First-principles data

Within r2SCAN, BiIn<sub>5</sub> [R-3m] is found to have a density of states within about 0.2 eV of the Fermi level of 0.271 states/eV per atom. Within PBE, ZnHgBa<sub>2</sub>O<sub>4</sub> [P4/mmm] (under biaxial strain of +2% in the (001) plane) is found to have a volume of 19.9 Å³/atom. Within PBEsol, Pt4Na7Sb [R3m] (on the lattice of Pt4Bi7Sb) is found to have a mean distance to the nearest neighbour of 2.690 Å and a mean distance from the Na site to its 4 nearest neighbours of 2.937 Å. Within PBE+D3(BJ), Re<sub>2</sub>Mo<sub>2</sub>S<sub>7</sub>Se [P3m1] is found to have a volume of 17.3 Å³/atom. MoHfS<sub>3</sub>Te [P3m1] was studied in PBE+D3(BJ), where its energy of formation equals -0.94 eV/atom. Within PBEsol, Te<sub>2</sub>V<sub>2</sub>O<sub>9</sub> [Fdd2] (under biaxial strain of +1.5% in the (001) plane) is found to have a theoretical band gap of 2.09 eV. Measurements on unstrained Te2V2O9 (Fdd2) find a band gap of 2.0 eV (single crystal, absorption edge). V<sub>2</sub>TaZrSi<sub>4</sub> [Pmmm] was studied in PBE, where its density of states within about 0.2 eV of the Fermi level equals 0.614 states/eV per atom. C15 Zn<sub>2</sub>Zr (at 4 GPa) was studied in PET-MAD-S 1.6 (machine-learned potential), where its volume equals 15.8 Å³/atom. As measured, Zn2Zr (Fd-3m) at ambient pressure has a volume of 16.86 Å³/atom (diffraction). Within SCAN, AuLi4 [R-3m] is found to have a density of states within about 0.2 eV of the Fermi level of 0.367 states/eV per atom. Within MACE-MPA-0 (machine-learned potential), GaAl6As6P [R3m] is found to have a volume of 23.0 Å³/atom. delafossite AgInO<sub>2</sub> was studied in r2SCAN (remark: doubtful), where its hole mass (harmonic mean over directions) equals 1.200 m_e. Within PET-MAD-S 1.6 (machine-learned potential), Pb2ZrGeO6 [Amm2] (-1.2% biaxial strain in the (100) plane) is found to have a volume of 13.5 Å³/atom. Within PET-MAD-S 1.6 (machine-learned potential), WCu5 [P6322] is found to have a volume of 12.3 Å³/atom. TiSiO<sub>4</sub> [I4<sub>1</sub>md] was studied in rigid-ion Morse (force field), where its lowest optical phonon at the zone centre (negative if imaginary) equals -48.76 cm⁻¹. ZnSn<sub>2</sub>O<sub>3</sub> [C2/m] (under biaxial strain of +2% in the (001) plane) was studied in r2SCAN (remark: doubtful), where its energy relative to the unstrained cell equals 5.856 meV/atom. Within PBEsol, AgLi<sub>3</sub>Nd<sub>2</sub> [R-3m] is found to have a density of 5.223 g/cm³, a mean distance to the nearest neighbour of 2.966 Å, a lattice constant a of 5.558 Å, a lattice constant c of 14.88 Å and a mean distance from the Nd site to its 16 nearest neighbours of 3.399 Å.